DFT results

Experimentally, CoB (Pnma) has a band gap of 0 eV (a metal, no gap). Within HSE, CoB [Pnma] is found to have a calculated band gap of 0.08 eV.
When CaSi2O5 (C2/c) is measured, the volume is 10.00 Å³/atom (diffraction). Within PBE+D3, titanite-type CaSi2O5 [C2/c] is found to have a volume of 10.1 Å³ per atom.
When Bi (R-3m) is measured, the bulk modulus is 31.5 GPa (298 K, isothermal). alpha-elemental bismuth was studied in HSE06+D3, where its bulk modulus equals 46 GPa.
PbFeO(BO3) [Pnma] was studied in LAK (remark: in its own antiferromagnetic order), where its magnetic moment equals 0.00 μB per atom.
Experiment gives V5Si3 (I4/mcm) a volume of 13.21 Å³/atom (diffraction). Within r²SCAN, W5Si3-type pentavanadium trisilicide is found to have a volume of 12.8 Å³ per atom.
In the lab, BaTm2CuO5 (Pnma) shows a volume of 13.39 Å³/atom (diffraction). green phase BaTm2CuO5 was studied in RPBE, where its volume equals 14.0 Å³ per atom.
When Cu2ZnGeSe4 (I-42m) is measured, a = 5.61 Å (reported as stannite, Cu/Zn disorder likely, X-ray diffraction). Within r2SCAN+D4, stannite CZGeSe is found to have a lattice constant a of 5.553 Å and a lattice constant c of 11.153 Å.
In experiments on Na3Li(SO4)2·6H2O (R3c), a = 8.44, c = 30.19 Å. Na3Li(SO4)2·6H2O [R3c] was studied in r2SCAN0, where its lattice constant a equals 8.340 Å and its lattice constant c equals 29.896 Å.
Experiment gives BaGa2Ge2O8 (P21/c) a volume of 15.61 Å³/atom (diffraction). Within HSE, BaGa2Ge2O8 [P21/c] is found to have a volume of 15.9 Å³ per atom.
When Tl2Cu2SnS4 (Ibam) is measured, a = 5.379, b = 11.268, c = 13.413 Å (175 K, diffraction, on the paper's own axes). Within AM05, Tl2Cu2SnS4 [Ibam] is found to have a lattice constant a of 5.201 Å, a lattice constant b of 11.474 Å and a lattice constant c of 13.524 Å.
In experiments on ThS2 (Pnma), a = 7.267, b = 4.273, c = 8.615 Å (diffraction, on the paper's own axes). Within LAK, PbCl2-type thorium disulphide [Pnma] is found to have a lattice constant a of 7.363 Å, a lattice constant b of 4.393 Å and a lattice constant c of 8.735 Å.
Within r2SCAN+D3, manganese(II) aluminate spinel (remark: D3 may have made this false) is found to have a volume of 9.7 Å³ per atom.
magnesite (MgCO3) [R-3c] was studied in r2SCANh, where its calculated band gap equals 6.90 eV.
CaCuP2O7 [P21/c] was studied in HSEsol, where its calculated band gap equals 4.22 eV.
Within PBE0, Cu3CdTi4O12 [Im-3] is found to have a calculated least direct gap of 4.15 eV.
Experimentally, Cr3Si (Pm-3n) has a C44 of 129 GPa. A15 trichromium silicide was studied in r²SCAN, where its elastic constant C33 equals 384 GPa, its elastic constant C44 equals 149 GPa and its elastic constant C66 equals 149 GPa.